DFT results

Task: estimate the r2SCAN meta-GGA result for La$_{2}$NiRh$_{4}$As$_{3}$ (space group P$\bar{4}$m2, #115).
Answer: magnetic moment per atom 0.1 μB per atom

Q: What does r2SCAN meta-GGA give for LaRuGe (space group P4/nmm)?
A: The CIE 1976 lightness is 74, the CIE a* is 2, the b* value is 4 and the CIELAB chroma is 5.

Task: estimate the r2SCAN+U+rVV10 result for PbV(OH)$_{2}$F$_{3}$ (space group P$\bar{1}$, #2).
Answer: mean atomic volume 11 Å^3/atom

Q: What does r2SCAN meta-GGA give for RhIrPt (space group I4mm, #107)?
A: The average Rh Bader charge is 0.15 e, the average Ir Bader charge is 0.03 e and the average Pt Bader charge is -0.18 e.

Q: What does r2SCAN meta-GGA give for Ge$_{2}$B$_{2}$O$_{5}$ (space group P1, #1)?
A: The incompressibility is 49 GPa.

Task: estimate the r2SCAN+rVV10 result for C$_{16}$H$_{10}$Br$_{12}$ (space group P$\bar{1}$, #2).
Answer: electron density-of-states effective mass 4.1 m_e, N$_{C}$ (300 K) 2.1e+20 cm^-3, energy separation to the next conduction band 0.03 eV, hole effective mass m$_{h}$* 4.4 m_e, m$_{dh}$* 4.1 m_e and effective density of states at the valence band edge at 300 K 2.1e+20 cm^-3

Q: What does r2SCAN+rVV10 give for Cs$_{2}$SiTe$_{2}$S (space group C2/m, #12)?
A: The effective mass of electrons is 1.40 m_e.

Q: What does r2SCAN meta-GGA give for Ba2Ag2Sn (space group C2/c)?
A: The shortest Ag–Ag bond length is 2.86 Å, the distance between the nearest silver and tin atoms is 3.01 Å and the distance between the nearest barium and silver atoms is 3.37 Å.

Task: estimate the r2SCAN meta-GGA result for Cu$_{3}$(P$_{2}$O$_{7}$)$_{2}$ (space group P2$_{1}$/c, #14).
Answer: 46 component of the elastic stiffness tensor in Voigt notation 1.5 GPa

Task: estimate the r2SCAN with spin–orbit coupling result for YAcBi2O6 (space group R3).
Answer: valence-band spin splitting 85 meV, spin splitting of the conduction band 330 meV and conduction band spin splitting parameter α$_{c}$ 1.3 eV Å

Q: What does r2SCAN+U give for MgMn$_{2}$Ge$_{4}$O$_{12}$ (space group C2, #5)?
A: The magnetic moment per atom is 0.4 μB per atom.

Task: estimate the r2SCAN meta-GGA result for Ti3TaN4 (space group Pm-3m).
Answer: ε$_{2}$ at 0.5 eV excluding the intraband (Drude) term 35, ε$_{2}$ at 0.75 eV excluding the intraband (Drude) term 11, ε$_{2}$ at 1 eV excluding the intraband (Drude) term 6.0, ε$_{2}$ at 1.25 eV excluding the intraband (Drude) term 4.6, ε$_{2}$ at 1.5 eV excluding the intraband (Drude) term 3.8 and ε$_{2}$ at 2 eV excluding the intraband (Drude) term 1.6

In experiments on BaO (phase not stated), the electron mass is 0.86 m_e (500 to 700 K, polaron, Hall mobility).
Task: estimate the r2SCAN+rVV10 result for rock-salt BaO.
Answer: effective mass of electrons 0.50 m_e

Task: estimate the r2SCAN+rVV10 result for Pt$_{2}$InTe$_{3}$ (space group P$\bar{3}$m1, #164).
Answer: distance between the nearest platinum and tellurium atoms 2.65 Å and distance between the nearest platinum and indium atoms 2.81 Å

Q: What does r2SCAN meta-GGA give for GdCoGa$_{5}$ (space group P4/mmm, #123)?
A: The Gd-5d N(E$_{F}$) per eV per Gd atom is 0.28, the Gd-4f N(E$_{F}$) per eV per Gd atom is 0.060, the Co-3d N(E$_{F}$) per eV per Co atom is 0.49, the Ga-4s N(E$_{F}$) per eV per Ga atom is 0.036 and the Ga-4p N(E$_{F}$) per eV per Ga atom is 0.16.

Q: What does r2SCAN meta-GGA give for Sr2Rh5B4 (space group Fmmm)?
A: The ρλ along the worst axis is 21.0 ×10⁻¹⁶ Ω m².

Q: What does r2SCAN meta-GGA give for TlIn2F7 (space group Cmmm)?
A: The V$_{zz}$ at the Tl nucleus is -6.61 ×10²¹ V/m², the Tl quadrupolar asymmetry parameter η$_{Q}$ is 0.75, the V$_{zz}$ at the In nucleus is 2.58 ×10²¹ V/m², the In quadrupolar asymmetry parameter η$_{Q}$ is 0.86, the magnitude of the In quadrupole coupling constant is 48.1 MHz and the highest nuclear quadrupole resonance frequency of indium is 7.51 MHz.

When CaMgSi (Pnma) is measured, the volume is 22.68 Å³/atom (100 K, diffraction).
Q: What does r2SCAN meta-GGA give for CaMgSi (space group P$\bar{6}$2m, #189)?
A: The mean atomic volume is 23 Å^3/atom.

Task: estimate the r2SCAN meta-GGA result for MnRhSi (space group P$\bar{6}$2m, #189).
Answer: heat of formation -0.7 eV/atom

Q: What does r2SCAN+rVV10 give for CaPuI$_{6}$ (space group R$\bar{3}$, #148)?
A: The electron density-of-states effective mass is 3.8 m_e, the N$_{C}$ (300 K) is 1.8e+20 cm^-3, the ΔE to next CB (same spin) is 0.17 eV, the energy of the opposite-spin conduction band minimum above the CBM is 1.56 eV, the hole effective mass m$_{h}$* is 2.8 m_e and the m$_{dh}$* is 2.6 m_e.

Q: What does r2SCAN meta-GGA give for ZrMn$_{2}$Si$_{2}$ (space group I4/mmm, #139)?
A: The magnetic moment on the zirconium atom is -0.13 Bohr magnetons, the magnetic moment on the manganese atom is 2.33 Bohr magnetons and the magnetic moment on the silicon atom is -0.06 Bohr magnetons.

Q: What does r2SCAN meta-GGA give for Sr4GaSn (space group C2/c)?
A: The distance between the nearest strontium and gallium atoms is 3.28 Å and the distance between the nearest strontium and tin atoms is 3.45 Å.

Task: estimate the r2SCAN meta-GGA result for Na$_{2}$In$_{2}$TeS$_{3}$ (space group C2, #5).
Answer: E$_{g}$ (r2SCAN, no SOC) 2.30 eV

Task: estimate the r2SCAN meta-GGA result for YZnIn2 (space group P4/mmm).
Answer: 11 component of the elastic stiffness tensor in Voigt notation 120 GPa, 12 component of the elastic stiffness tensor in Voigt notation 38.5 GPa, 13 component of the elastic stiffness tensor in Voigt notation 40.7 GPa, 33 component of the elastic stiffness tensor in Voigt notation 123 GPa, 44 component of the elastic stiffness tensor in Voigt notation 50.5 GPa and 66 component of the elastic stiffness tensor in Voigt notation 49.1 GPa

Task: estimate the r2SCAN meta-GGA result for Ti4MoCo5 (space group P4/mmm).
Answer: fractional change in magnetic moment per fractional change in volume 1.69 and bulk modulus 173 GPa

Q: What does r2SCAN meta-GGA give for La$_{2}$AgIn$_{8}$ (space group P4/mmm, #123)?
A: The La-5d N(E$_{F}$) per eV per La atom is 0.52, the La-4f N(E$_{F}$) per eV per La atom is 0.14, the Ag-4d N(E$_{F}$) per eV per Ag atom is 0.074, the In-5s N(E$_{F}$) per eV per In atom is 0.087 and the In-5p N(E$_{F}$) per eV per In atom is 0.29.

Q: What does r2SCAN meta-GGA give for La$_{2}$Ag$_{3}$InGa$_{4}$ (space group P$\bar{4}$m2, #115)?
A: The CIE 1976 lightness is 78, the CIE a* is 2, the b* value is 1 and the CIELAB chroma is 2.

Q: What does r2SCAN+rVV10 give for Li$_{2}$TeO$_{3}$ (space group P$\bar{1}$, #2)?
A: The m$_{h}$* at 26° from [011] is 3.1 m_e, the m$_{h}$* (23° from a*) is 4.6 m_e and the m$_{h}$* at 15° from [01$\bar{1}$] is 11 m_e.

Q: What does r2SCAN+rVV10 shifted to the HSE06 gap give for Cs$_{2}$Au$_{2}$P$_{2}$S$_{6}$ (space group C2/m, #12)?
A: The index of refraction at 589 nm along a principal axis tilted 7° from a is 2.25, the real part of the refractive index for E ∥ b at 589 nm is 2.33 and the n(589 nm) nearly ⊥ ab is 2.41.

Q: What does r2SCAN with spin–orbit coupling give for C18H12Cl2N2O4 (space group P-1)?
A: The valence-band spin splitting is 0.00 meV, the α (VB spin splitting) is 0.00 eV Å, the spin splitting of the conduction band is 0.00 meV and the conduction band spin splitting parameter α$_{c}$ is 0.00 eV Å.

Q: What does r2SCAN+rVV10 give for K$_{3}$Ce$_{3}$GeS$_{8}$ (space group R$\bar{3}$m, #166)?
A: The plasma energy ħω_p is 0.16 eV, the rms Fermi velocity ⟨v_F²⟩^(1/2) is 0.15 ×10⁵ m/s, the resistivity–mean free path product (ρλ) is 325 ×10⁻¹⁶ Ω m², the smallest principal plasma frequency is 0.02 eV, the plasma frequency along the direction where it is highest is 0.20 eV and the resistivity–mean free path product along the best axis is 219 ×10⁻¹⁶ Ω m².

Q: What does r2SCAN meta-GGA give for Sc2Rh5Sn (space group Pbam)?
A: The unscreened Drude plasma frequency ħω_p is 3.08 eV, the lowest bare plasma energy over all polarisations is 2.90 eV, the lowest plasmon excitation energy is 11.54 eV, the solar absorptance at zero transmittance is 43 %, the visible light transmittance of a 10 nm film is 16 % and the hyperbolic bandwidth is 0.00 eV.